DFT results

According to DFT (PBEsol), the point defect V$_\text{Al}$[0] (next to 6 Al and 6 Ti) in Al$_2$C$_4$Ta$_3$Ti$_3$ (P3m1, #156) (48 atoms/cell) has a density of electronic states g(E) within roughly 0.4 eV on either side of the Fermi level of 0.425 states/eV per atom.

According to DFT (PBEsol), the point defect O$_\text{i}$[0] in paramelaconite (Cu$_4$O$_3$) (in the copper-rich limit, using a cell of 28 atoms) (remark: doubtful: it includes the strain energy of another functional's geometry) has a formation energy of 0.43 eV.

At the optB86b-vdW level, the (111) surface of fluorite-type CoSi2 (Fm-3m) (12.3 Å film) shows a calculated band gap E$_g$ of 0.00 eV.

According to rVV10, a sheet of Bi4S3Se3 (Pm) (1 layer) has an avg. NN distance r$_{NN}$ of 2.757 Å, a vertical distance between the top and bottom atoms of 11.21 Å, an a-axis lattice constant of 4.112 Å and a b lattice parameter of 11.36 Å.

At the DFT (PBEsol) level, C$_6$Hf$_5$Ti(100) surface (C2/m, #12) (14.5-Å-thick slab) shows a density of electronic states g(E) within roughly 0.2 eV on either side of the Fermi level of 0.255 states/eV per atom.

According to DFT (PBE), the point defect P$_\text{O}$ (5-fold site) in GeO$_4$Zr (F222, #22) (ε$_{biaxial}$ = +1.5%, strain plane (110) in the ordered-cell basis, P doping level 5%) has a net spin magnetic moment per cell of 1 μ_B and a largest on-site spin moment of 0.579 μ_B.

According to DFT (PBEsol), orthorhombic PtSi(001) surface (Pnma, #62) (12.0-Å-thick slab) has a workfunction of 4.68 eV. Experiment gives PtSi (Pnma) a work function of 5.4 eV (300 K).

According to DFT-LDA, an ultrathin sheet of CdI2-type HfSe$_2$ (1 layer thick) has a calculated E$_g$ (direct) of 1.294 eV. Measurements on bulk HfSe2 (1T, P-3m1) find a smallest direct gap of 2.02 eV (reflectivity).

According to HSE06@PBE, Al$_5$AsIn$_2$P$_5$Sb (Cm, #8) has a calculated band gap E$_g$ of 1.56 eV.

At the DFT-LDA level, the (001) surface of rock-salt HfC (Fm-3m) (9.3 Å film) shows a density of electronic states g(E) within roughly 0.2 eV on either side of the Fermi level of 0.157 states/eV per atom.

According to DFT-LDA, Ga substituting for Si in HfNi2Si2 (I4/mmm) (1 in 10) has a density of electronic states g(E) within roughly 0.4 eV on either side of the Fermi level of 0.555 states/eV per atom.

At the DFT (PBE) level, CGeSi$_2$ (P3m1, #156) shows a density of electronic states g(E) within roughly 0.2 eV on either side of the Fermi level of 0.250 states/eV per atom and a mean magnitude of the group velocity on the Fermi surface of 5.652 10⁵ m/s.

According to DFT (PBEsol), the (110) surface of zinc-blende GaN (F-43m) (7.9 Å film) has an EA of 4.25 eV. In the lab, GaN (wurtzite, P63mc) shows an electron affinity of 4.1 eV (298 K).

According to DFT (PBE), the point defect Sb$_\text{Ge}$ (site 2 of 2) in Ge$_2$HfO$_8$Zr (C2, #5) (substituted fraction x = 1/4) (remark: doubtful: it includes the strain energy of another functional's geometry) has a substitution energy of 2.38 eV.

According to HSE03, BrCu$_6$F$_2$I$_3$ (P31m, #157) has a calculated band gap E$_g$ of 0.91 eV.

According to DFT (r2SCAN), GeNiPtSi(100) surface (Pmn2$_1$, #31) (7.0-Å-thick slab) has a workfunction of 4.87 eV.